Simulation summary

- MgRh2Se4 in Fd-3m: DFT-r2SCAN shear modulus 32 GPa, Young's modulus 85 GPa
- BaSrTaMoO6 in P63/mmc: DFT-r2SCAN volume 13.6 Å³/atom
- (PH4)(PF3)2(PO2F2) in C2: r2SCAN+rVV10 density 2.23 g/cm³, energy above competing phases 61 meV/atom, cohesive energy 3.87 eV/atom
- CaCO2(SO4) in C2: DFT-HSE06 net moment 0.00 μB/atom
- LiAcZrO4 in P4/nmm: DFT-r2SCAN volume 14.4 Å³/atom
- YMgPd in P-62m, non-spin-polarized: DFT-r2SCAN volume 21.6 Å³/atom
- BaBiTeS2 in P2_1/c: r2SCAN+rVV10 volume 30.5 Å³/atom
- Na15Lu15Cd2O32 in C2: DFT-HSE06 computed band gap 4.70 eV
- Li6Mg3Si2 in Pmm2: DFT-HSE06 net moment 0.00 μB/atom
- W8B6C5 in R-3m: DFT-r2SCAN density 13.99 g/cm³, energy above competing phases 27 meV/atom, cohesive energy 7.56 eV/atom, states at Fermi level 0.13 per eV per atom
- BaSeO4 in Cmcm: HSE06 with spin-orbit coupling computed band gap 6.10 eV
- Cs3CuCoO5 in P1: DFT-r2SCAN net moment 0.00 μB/atom
- Mg5N2TeCl2 in I4/mmm: r2SCAN+rVV10 shear modulus 30 GPa, Young's modulus 72 GPa
- Lu2O2Te in I4/mmm: DFT-HSE06 computed band gap 1.24 eV
- ZrMoP4 in Cm: DFT-r2SCAN shear modulus 98 GPa, Young's modulus 240 GPa
- (PF3)(NH3) in Cm: r2SCAN+D4 net moment 0.00 μB/atom
- Rb2Pb2Te3 in I2_13: DFT-r2SCAN volume 48.6 Å³/atom
- FeGa4N5 in C2: DFT-r2SCAN volume 11.4 Å³/atom
- Ga2Al2SeS3 in P3m1: r2SCAN+rVV10 energy of formation -0.87 eV/atom
- β-TiCl3 in P6_3/mcm: HSE06+D3 volume 23.5 Å³/atom; vs experimental value: volume 24.77 Å³/atom (diffraction)
- CdTiO3 in R3c: DFT-r2SCAN volume 11.3 Å³/atom; vs experimental value: CdTiO3 (Pna21): volume 11.03 Å³/atom (diffraction)
- Fe2OSe in P4/mmm: r2SCAN+rVV10 energy of formation -0.79 eV/atom
- KBiF6 in P42/mcm: DFT-PBE density 3.91 g/cm³, energy above competing phases -187 meV/atom, cohesive energy 3.50 eV/atom
- MgRh2H6 in I4/mmm: DFT-r2SCAN Bader charge of H -0.08 e